DFT results

| Formula | Space group | Case | Functional | Calculated band gap [eV] | experiment |
|---|---|---|---|---|---|
| α-Li₂IrO₃ | - | - | HSEsol | 1.21 | band gap = 0.34 eV (optical conductivity onset) |
| Na2 O2 | P6̄2m | - | r2SCAN+D4 | 2.51 | - |
| Tl2TeBr6 | P4/mnc | on the r2SCAN+rVV10 structure | DD-r2SCANH with spin-orbit coupling | 2.95 | optical gap = 2.06 eV (optical) |
| orthorhombic Ba2SiO4 | Pnma | - | PBE0 | 7.17 | - |